Simulation summary

At the r²SCAN level, lithium cadmium borate (LiCdBO3) [P-1, no. 2] shows a volume of 11.0 Å³/atom. Measurements on it find a volume of 10.99 Å³/atom (diffraction).
According to evGW0@r2SCAN, Ag1 Cl3 Zn1 [P-31m, no. 162] has a calculated smallest direct gap of 4.772 eV.
At the rVV10 level, ordered Mo0.25W0.75Te2 [P-6m2, no. 187] shows a lowest optical phonon at the zone centre (negative if imaginary) of 66.56 cm⁻¹.
According to r2SCAN+rVV10, Cd1 Mg1 Se3 Zn1 [P1, no. 1] has a mean electron mass of 0.15 m_e.
At the WC level, Co2 O3 Sr1 [Cmmm, no. 65] (remark: doubtful) shows a net moment of 0.56 μB/atom.
At the HSE level, Mo3 V6 W2 Zn1 [Immm, no. 71] shows a density of states within about 0.4 eV of the Fermi level of 0.612 states/eV per atom.
At the HSE level, Cs1 Li1 Mg1 O2 [C2/m, no. 12] shows a lowest optical phonon at the zone centre (negative if imaginary) of 34.44 cm⁻¹.
According to GGA-PBEsol, Fe2 Ni1 Pt5 [I4/mmm, no. 139] (-1.2% equibiaxial strain in (001)) has a lowest optical phonon at the zone centre (negative if imaginary) of 64.81 cm⁻¹.
At the HSE level, ordered InGa0.5Al0.5Sb0.5As2.5 [Cm, no. 8] (remark: doubtful) shows a mean electron mass of 0.50 m_e.
At the MS2 level, Ba1 Bi1 Se3 [Imma, no. 74] shows a calculated band gap of 0.00 eV. As measured, Ba1 Bi1 Se3 (orthorhombic Ba1 Bi1 Se3 type, P212121) has a band gap of 0.9 eV (powder, 300 K, diffuse reflectance).
At the r²SCAN level, Ge3 Se1 Te2 [P3m1, no. 156] (+2.4% equibiaxial strain in (0001)) shows a volume of 27.0 Å³/atom.
According to r²SCAN, Au2HgSiS4 [I-42m] has a volume of 22.0 Å³/atom.